Simulation summary

Formula, Space group, System, Theory, Result, experimental value
CuSn6Sb2, P-62m, same cell size and shape as CuIn6Sb2, LDA, calculated band gap Eg 0.0 eV, -
Mg2ZnHg3O6, C2/m, -, evGW0@PBEsol, calculated band gap Eg 2.9 eV, -
HfZr7C4As, R3m, -, r²SCAN, density of states within about 0.4 eV of the Fermi energy 0.373 states/eV per atom; Voigt–Reuss–Hill shear modulus 82.61 GPa; E_Hill 204.4 GPa; stiffness matrix element C11 303.0 GPa; stiffness matrix element C12 71.27 GPa; stiffness matrix element C13 66.04 GPa, -
KAlO2, Pbca, -1.6% biaxial strain in the (001) plane, r²SCAN, CBM effective mass 0.43 m0, -
PbZrS3, Pm-3m, -, TPSS, energy at which optical absorption first reaches 10 per micrometre 1.471 eV; reflectance R at λ = 589 nm 50.29 %; refractive index at 589 nm 4.430; 589 nm extinction coefficient 2.483; refractive index at 193 nm 1.322; 193 nm extinction coefficient 1.281, -
GaAl6Sb4As3, R3m, +3% biaxial strain in the (0001) plane, PET-OMAD-S (machine-learned potential), average volume per atom 27 Å³ per atom, -
AuAg2S2, I4/mmm, -, rev-vdW-DF2, density of states within about 0.2 eV of the Fermi energy 0.211 states/eV per atom, -
B20-type MnGe, -, "(111) biaxial strain, ε = +2%", r²SCAN, total magnetic moment per atom 1.3 μB/atom, "unstrained MnGe (cubic B20 (FeSi type), P213): saturation moment per atom = 1 μB (ceramic, high-field magnetisation)"